Calculated properties

Crystal; Symmetry; Case; expt.; Method; Remark; E_form [eV atom⁻¹]
Cs3RbO8; C2; -; -; DFT (PBEsol); -; -0.8
hexagonal Mg₃PdGa₃Sn₂; P6̄2m; -; -; mBEEF; doubtful: it includes the strain energy of another functional's geometry; -0.3
HfAuGeSi; P4/nmm; -; -; HSE06 hybrid DFT; doubtful: it includes the strain energy of another functional's geometry; -0.3
trigonal CaBiF₆; P3; -; -; WC; doubtful: it includes the strain energy of another functional's geometry; -2.7
orthorhombic Li₄FeN₂; Immm; -; -; optB86b-vdW; doubtful: it includes the strain energy of another functional's geometry; -0.3
hexagonal Co₂B; P6₃/mmc; -; -; r2SCAN-L; -; 0.0
rhombohedral Cu₃Se₂; R32; -; Cu3Se2 (P-421m): formation enthalpy = -98.9 kJ/mol (powder, 298.15 K, calorimetry); SCAN+rVV10; -; -0.1
rhombohedral Hf₂Mn₃Fe; R3̄m; -; -; MACE-MPA-0 (machine-learned potential); -; -0.3
monoclinic Cs₂BaCd₂Se₄; C2/m; -; -; HSE06 hybrid DFT; -; -1.3
tetragonal V₂WAl; P4₂/mmc; -; -; DFT (PBEsol); -; -0.1
monoclinic Mo₃WO₁₂; Cm; -; -; vdW-DF-cx; doubtful: it includes the strain energy of another functional's geometry; -2.2
tetragonal HfPt₇; I4/mmm; -; -; DFT-LDA; doubtful: it includes the strain energy of another functional's geometry; -0.6
tetragonal PdAuIn; I4mm; -; -; DFT (PBEsol); -; -0.3
Zr2FeIr2CoGa2; P-4m2; -; -; DFT-LDA; -; -0.6
monoclinic Y₂V₂CSi₂; C2/m; -; -; r2SCAN meta-GGA; -; -0.7
hexagonal InSn; P6̄m2; -; -; r2SCAN meta-GGA; -; 0.1
monoclinic Si₄H₈N₂S₂; C2/c; -; -; r2SCAN+rVV10+SOC; -; -0.2
tetragonal YSb₂O₄Cl; P4/mmm; -; -; DFT (PBEsol); -; -2.2
trigonal Ni₂W₂S₃Se₅; P3m1; -; -; r2SCAN+rVV10; -; -0.4
Nb6PdPt; Pm-3; -; -; r2SCAN meta-GGA; -; -0.3
trigonal Nb₃CrAl₂Si₂; P3m1; -; -; DFT-LDA; doubtful: it includes the strain energy of another functional's geometry; 0.0
orthorhombic Nb₄CN₃; Cmmm; -; -; RPA@r2SCAN; -; -1.0
orthorhombic TaNb₂WS₈; Imm2; -; -; r2SCAN-L; doubtful: it includes the strain energy of another functional's geometry; -1.1
cubic AuCuGaAl; F4̄3m; -; -; RPA@r2SCAN; -; 0.0
tetragonal MnFe₃Pd; I4mm; -; -; vdW-DF-C09; doubtful: it includes the strain energy of another functional's geometry; 0.1
trigonal TaSn₂PtSe₈; P3m1; -; -; BEEF-vdW; doubtful: it includes the strain energy of another functional's geometry; -0.4
rhombohedral KCd₂Hg₂P₃; R3̄m; -; -; r2SCAN meta-GGA; -; -0.2
Cs2VCl5Br; I4mm; -; -; PET-OMat-S (machine-learned potential); -; -1.7
orthorhombic V₂Pt₃; Immm; -; -; PET-MAD-S 1.6 (machine-learned potential); -; -0.6
orthorhombic In₄N₂PSb; Amm2; -; -; WC; -; 0.1
V2Pt2S6TeSe; P1; spins ferromagnetic; -; rVV10; -; -0.6
BaCu2P2; I4/mmm; -; -; DFT (PBEsol); -; -0.6